{"compound": "Cu3As", "space_group": "P63cm", "method": "r2SCAN+rVV10", "bulk modulus [GPa]": 128}
{"compound": "Ta2ReZn", "space_group": "Fm-3m", "method": "DFT-PBEsol", "net magnetic moment [μB/atom]": 0.00}
{"compound": "WZ AlAs(10-10) slab", "method": "HSE06, as a correction to r2SCAN+rVV10", "ionisation energy by HSE06 [eV]": 5.73, "electron affinity by HSE06 at the most stable face [eV]": 3.33, "experimental value": "AlAs (F-43m): ionisation energy 6 eV; AlAs (zincblende, F-43m): electron affinity 3.5 eV (298 K)"}
{"compound": "N2O3Si3", "space_group": "#46", "method": "DFT-r2SCAN", "formation energy [eV/atom]": -2.26}
{"compound": "AgB48Hf11Mg11Ti", "space_group": "#191", "method": "DFT-PBEsol", "shear modulus [GPa]": 133, "Young's modulus [GPa]": 324}
{"compound": "alpha-MoNiO4", "space_group": "#12", "method": "r2SCAN+rVV10", "density [g/cm³]": 5.03, "energy above competing phases [meV/atom]": 20, "cohesive energy [eV/atom]": 5.58}
{"compound": "RbCu2I3", "space_group": "Cmcm", "method": "DFT-r2SCAN", "density [g/cm³]": 4.73, "energy above competing phases [meV/atom]": 9, "cohesive energy [eV/atom]": 2.76}
{"compound": "Bi4K2NaSe2Y5", "space_group": "#166", "method": "r2SCAN+rVV10", "volume [Å³/atom]": 34.4}
{"compound": "Lu6Te15Y4", "space_group": "#167", "method": "DFT-HSE06", "computed band gap [eV]": 1.77}
{"compound": "Mo3O24SeTl8", "space_group": "#1", "method": "DFT-r2SCAN", "formation energy [eV/atom]": -1.19}
{"compound": "LiMg7Mo16O32", "space_group": "#1", "method": "r2SCAN+U", "largest atomic moment [μB]": 1.74, "magnetisation [T]": 0.02, "lead of parallel spins over the best other order [meV per magnetic atom]": -201}
{"compound": "Al2CuN4P", "space_group": "#31", "method": "an optimally tuned hybrid (PBE-based, with a spin-orbit correction)", "computed excess of the least direct gap over the band gap, by the optimally tuned hybrid [eV]": 0.26}
{"compound": "Rh", "space_group": "#8", "method": "DFT-PBEsol", "volume [Å³/atom]": 13.8, "experimental value": "Rh (Fm-3m): volume 13.75 Å³/atom (diffraction)"}
{"compound": "AsNiZn(010) slab", "space_group": "#62", "system": "NM calculation", "method": "DFT-r2SCAN", "surface energy [J/m2]": 0.76}
{"compound": "GeHfO4", "space_group": "#109", "method": "DFT-HSE06", "computed least direct gap [eV]": 3.81}
{"compound": "P2S6Sr2", "space_group": "#14", "method": "DD-r2SCANH with spin-orbit coupling", "excess of the least direct gap over the band gap by DD-r2SCANH [eV]": 0.00}